Computed values

CoF2 (P42/mnm), (100) surface, 9.2 Å film by DFT (PBEsol) -> net spin moment 1.0 μB/atom
Sr2WCrO6 (P4/mmm, tetragonal) by DFT-LDA -> net spin moment 0.2 μB/atom
FePtPd2Ni2(100) surface (C2, monoclinic), 8.7 Å film by DFT (PBEsol) -> net spin moment 0.9 μB/atom
PtPdNi2(110) surface (Pmmm, orthorhombic), 8.7 Å film by DFT (PBE) -> net spin moment 0.6 μB/atom
CrMnAs2, (010)-oriented film, about 12 Å thick (on the ordered crystal's own axes), with V for the outermost Cr by r2SCAN meta-GGA -> net spin moment 1.2 μB/atom
CoPd(100) surface (C2/m, monoclinic), 17.4 Å film by r2SCAN meta-GGA -> net spin moment 1.2 μB/atom
CoNiCu(100) surface (C2/m, monoclinic), 6.1 Å film by DFT-LDA -> net spin moment 0.7 μB/atom
MnPtSb (F-43m), (110) surface, 4.4 Å film by DFT (PBE) -> net spin moment 1.4 μB/atom
tetragonal FeTe (P4/nmm), sheet, 2 layers by r2SCAN+rVV10 -> net spin moment 1.2 μB/atom
CoFe (Imma, orthorhombic) by DFT-LDA -> net spin moment 2.1 μB/atom [expt.: CoFe (CuZn type, Pm-3m): saturation moment per atom 2.35 μB (0 K, ordered state)]
Fe2Ni3, (001)-oriented film, about 13 Å thick ({110} on the underlying cubic axes) by r2SCAN meta-GGA -> net spin moment 1.6 μB/atom
CrSeTe (P3m1), sheet, 2 layers by rev-vdW-DF2 -> net spin moment 0.8 μB/atom
chromium monotelluride (CrTe) (Fm-3m, cubic), (001) surface, 11.4 Å film by DFT (PBE) -> net spin moment 2.0 μB/atom
CrFeCoSi (F-43m, cubic) by DFT (PBE) (remark: doubtful) -> net spin moment 0.7 μB/atom [expt.: CrFeCoSi (alloy, Fm-3m): saturation moment per atom 0.705 μB (saturation magnetization)]
Ni3Pd, (111)-oriented film, about 8 Å thick, with Au for the outermost Ni by DFT (PBE) (remark: doubtful) -> net spin moment 0.3 μB/atom
Fe2SeTe(100) surface (Pmmn, orthorhombic), 5.8 Å film by vdW-DF-cx -> net spin moment 0.8 μB/atom